Simulation summary

Al<sub>4</sub>As<sub>3</sub>Sb (Cm, No. 8) | SevenNet-l3i5+D3(BJ) (machine-learned potential) | K<sub>0</sub> 62 GPa
MgCdSn<sub>2</sub>O<sub>6</sub> (R3, No. 146) | SevenNet-l3i5+D3(BJ) (machine-learned potential) | K<sub>0</sub> 139 GPa
CdSnO<sub>3</sub> (R32, No. 155) | PBE+D3(BJ) | K<sub>0</sub> 144 GPa; vs observed: CdSnO3 (phase not stated): bulk modulus = 185 GPa
L12 Ni<sub>3</sub>Si | MACE-MPA-0 (machine-learned potential) | K<sub>0</sub> 210 GPa
In<sub>2</sub>AlP<sub>2</sub>Bi (P3m1, No. 156) | PET-OMAD-S (machine-learned potential) | K<sub>0</sub> 55 GPa
WMo<sub>2</sub>N<sub>3</sub> (C2/m, No. 12) | MACE-MPA-0 (machine-learned potential) | K<sub>0</sub> 431 GPa
Pt<sub>2</sub>PbSi (Pmc2<sub>1</sub>, No. 26) | PET-MAD-S 1.6 (machine-learned potential) | K<sub>0</sub> 117 GPa
TaWCN (Pmm2, No. 25) | MACE-MPA-0 (machine-learned potential) | K<sub>0</sub> 360 GPa
CuTaO<sub>3</sub> (R-3c, No. 167) | MACE-MPA-0 (machine-learned potential) | K<sub>0</sub> 206 GPa
FeNi<sub>5</sub> (P-3m1, No. 164) | EAM (force field) | K<sub>0</sub> 167 GPa
Mn<sub>2</sub>CoNi<sub>5</sub> (Pmmm, No. 47) | PET-OMat-S (machine-learned potential) | K<sub>0</sub> 169 GPa
SrTiO<sub>3</sub> (R3m, No. 160) | rigid-ion Morse (force field) (remark: doubtful) | K<sub>0</sub> 169 GPa; vs observed: SrTiO3 (perovskite, cubic, Pm-3m): bulk modulus = 172.03 GPa (298 K, isothermal, from single-crystal elastic constants, ultrasonic pulse)
Cu<sub>2</sub>InAlO<sub>4</sub> (P-3m1, No. 164) | MACE-MPA-0 (machine-learned potential) | K<sub>0</sub> 130 GPa
face-centered cubic Au | RPBE | K<sub>0</sub> 121 GPa; vs observed: bulk modulus = 173.2 GPa (fcc, 293 K)
Al5N2PAs2 (R3m) | GGA-PBE | K<sub>0</sub> 91 GPa
Hf3S4Se2 (P-3m1), P-3m1 order with 33% unlike pairs | PET-MAD-S 1.6+D3(BJ) (machine-learned potential) | K<sub>0</sub> 33 GPa
WSn2 (P6422) | GGA-PBE | K<sub>0</sub> 130 GPa
Hf2SSe3 (P3m1) | MACE-MPA-0+D3(BJ) (machine-learned potential) | K<sub>0</sub> 34 GPa
SnGe (P63mc) | SevenNet-0 (machine-learned potential) | K<sub>0</sub> 41 GPa
KH<sub>2</sub>PO<sub>3</sub>Se (Cm, No. 8) | GGA-PBEsol | K<sub>0</sub> 24 GPa
Nb<sub>4</sub>AsP<sub>3</sub> (Pmm2, No. 25) | PET-OMat-S (machine-learned potential) | K<sub>0</sub> 176 GPa
simple cubic Sn | LDA | K<sub>0</sub> 58 GPa; vs observed: Sn (β, I41/amd): bulk modulus = 58.2 GPa (293 K)
ScTaO<sub>4</sub> (I-4m2, No. 119) | MACE-MPA-0 (machine-learned potential) | K<sub>0</sub> 165 GPa
Al3Sb2P (I-4m2) | GGA-PBE | K<sub>0</sub> 58 GPa
TiNi<sub>4</sub>Al (F-43m, No. 216) | MACE-MPA-0 (machine-learned potential) | K<sub>0</sub> 163 GPa
TiWO<sub>5</sub> (Pmn2<sub>1</sub>, No. 31) | PET-OMAD-S (machine-learned potential) | K<sub>0</sub> 148 GPa
cubic ScN | GGA-PBEsol | K<sub>0</sub> 214 GPa; vs observed: bulk modulus = 221 GPa (powder, synchrotron XRD in a diamond anvil cell to 53.9 GPa)
KMgBi (P4/nmm, No. 129) | PET-OMat-S (machine-learned potential) | K<sub>0</sub> 19 GPa
MnFePt<sub>6</sub> (I4/mmm, No. 139) | MACE-MPA-0 (machine-learned potential) | K<sub>0</sub> 244 GPa
Cs<sub>3</sub>NbO<sub>8</sub> (I-42m, No. 121) | GGA-PBEsol | K<sub>0</sub> 30 GPa
InAlN<sub>2</sub> (P-4m2, No. 115), on the lattice of GaAlN2 | PET-MAD-S 1.6 (machine-learned potential) | K<sub>0</sub> 318 GPa
YP (Fm-3m, No. 225) | optB86b-vdW | K<sub>0</sub> 90 GPa